Simulation summary

- Ba₂PtH₄ in Pnma: r2SCAN+rVV10 net magnetic moment μ 0.00 μB/atom
- BiMn3(IO3)(SeO3)7 in P1: HSE06 hybrid DFT (remark: the magnetic order is undecided) net magnetic moment μ 0.08 μB/atom
- Co₁₆MoO₆(TeO₄)(TeO₆)₃(TeO₃)₃ in P1: r2SCAN+U+rVV10 net magnetic moment μ 0.20 μB/atom
- CoNi₂Os₂Pt₄ in I4/mmm: r2SCAN meta-GGA (remark: the magnetic order is undecided) net magnetic moment μ 0.55 μB/atom
- Ta₃Co₃GaSn₂ in Imm2: r2SCAN meta-GGA (remark: the magnetic order is undecided) net magnetic moment μ 0.00 μB/atom
- Nb₂Si₃Te in P4mm: r2SCAN meta-GGA net magnetic moment μ 0.00 μB/atom
- CsCl-type nickel beryllide: r2SCAN meta-GGA (remark: the magnetic order is undecided) net magnetic moment μ 0.04 μB/atom
- Heusler Co₂FeGa: r2SCAN meta-GGA net magnetic moment μ 1.29 μB/atom; vs measured: saturation moment per atom 1.26 μB